First-principles data

Crystal & Space group & Case & Functional & Remark & Result & experiment \\
\hline
Nb2CuAl & Pmmm & -0.5% biaxial strain in the (001) plane & LDA & doubtful & mean carrier speed at the Fermi energy 3.541 10⁵ m/s & - \\
W6C5 & C2/m & +0.5% uniaxial strain along [100] & GGA-PBE & - & average volume per atom 11.1 Å³/atom & - \\
ScAl3B2N6 & P3m1 & - & rev-vdW-DF2 & - & average volume per atom 9.6 Å³/atom & - \\
LaScO3 & P3m1 & - & MACE-MPA-0 (machine-learned potential) & - & stiffness matrix element C11 152.2 GPa; stiffness matrix element C12 132.8 GPa; stiffness matrix element C13 62.10 GPa; stiffness matrix element C33 117.6 GPa; stiffness matrix element C44 45.14 GPa & - \\
wurtzite GaP & P63mc & at 2 GPa & PET-MAD-S 1.6 (machine-learned potential) & - & average volume per atom 19.8 Å³/atom & GaP (F-43m) at ambient pressure: volume 20.24 Å³/atom (diffraction) \\
Cd$_{5}$S$_{2}$Se$_{2}$Te & I$\bar{4}$m2 & under uniaxial strain of -1.5% in the [001] direction & Stillinger-Weber (force field) & - & average volume per atom 27.5 Å³/atom & - \\
Ba$_{2}$TiO$_{4}$ & I4/mmm & - & GGA-PBEsol & - & stiffness matrix element C33 185.5 GPa; stiffness matrix element C44 43.67 GPa & - \\
CuPS$_{2}$ & Amm2 & - & PBE+D3 & - & DOS near E$_{F}$ (about ±0.2 eV) 0.318 states/eV per atom; mean carrier speed at the Fermi energy 5.052 10⁵ m/s & - \\